DFT results

Calculations on CdMg2Se3 (Immm) with SG4 (remark: without LO-TO splitting) yield a highest-frequency Γ mode without LO–TO splitting of 237 1/cm.
With PBEsol, we obtain for magnesium indium selenide (I$\bar{4}$, tetragonal) a formation energy from the elements of -0.7 eV per atom.
With BEEF-vdW, we obtain for cadmium diphosphide (P6$_{3}$/mmc, hexagonal) a mean atomic volume of 23 Å³/atom. In the lab, CdP2 (Pna21) shows a volume of 23.07 Å³/atom (diffraction).
With PET-MAD-S 1.6 (machine-learned potential), we obtain for LiInF4 (Cmmm) a lowest q = 0 optical phonon frequency ν$_{opt}$ (minus sign if imaginary) of 79.99 1/cm.
With PBEsol, we obtain for Ni$_{2}$HfSi$_{2}$ (I4/mmm, tetragonal) (-2% uniaxial strain parallel to [001]) a resistivity ρ at 300 K of 12 μΩ cm.
With r²SCAN, we obtain for CsIrS2 (P6_3/mmc) a calculated energy band gap of 1.5 eV.
Calculations on Ti2ZnGe3 (Amm2) (+1% biaxial strain in the (100) plane) with HSE06 yield a mean atomic volume of 16 Å³/atom.
With HSE06, we obtain for Al4NP3 (R3m) an electron effective mass m* of 0.23 m₀.
Calculations on Sc$_{2}$S (P6$_{3}$mc, hexagonal) with rMS-RPBEl yield a mean atomic volume of 21 Å³/atom.
Calculations on ordered Sr$_{0.5}$Ca$_{0.5}$HfO$_{3}$ (Pmc2$_{1}$, orthorhombic) with r²SCAN yield a lowest q = 0 optical phonon frequency ν$_{opt}$ (minus sign if imaginary) of 87.77 1/cm, a mean clamped-ion dielectric constant of 4.085 and a direction-averaged n(0) of 2.021.
With HSE06, we obtain for In$_{2}$CdY (C2/m, monoclinic) a mean atomic volume of 24 Å³/atom.
With HSE06, we obtain for CoNi2IrAl4 (Pmmm) a Debye temperature derived from elastic moduli of 513.8 K.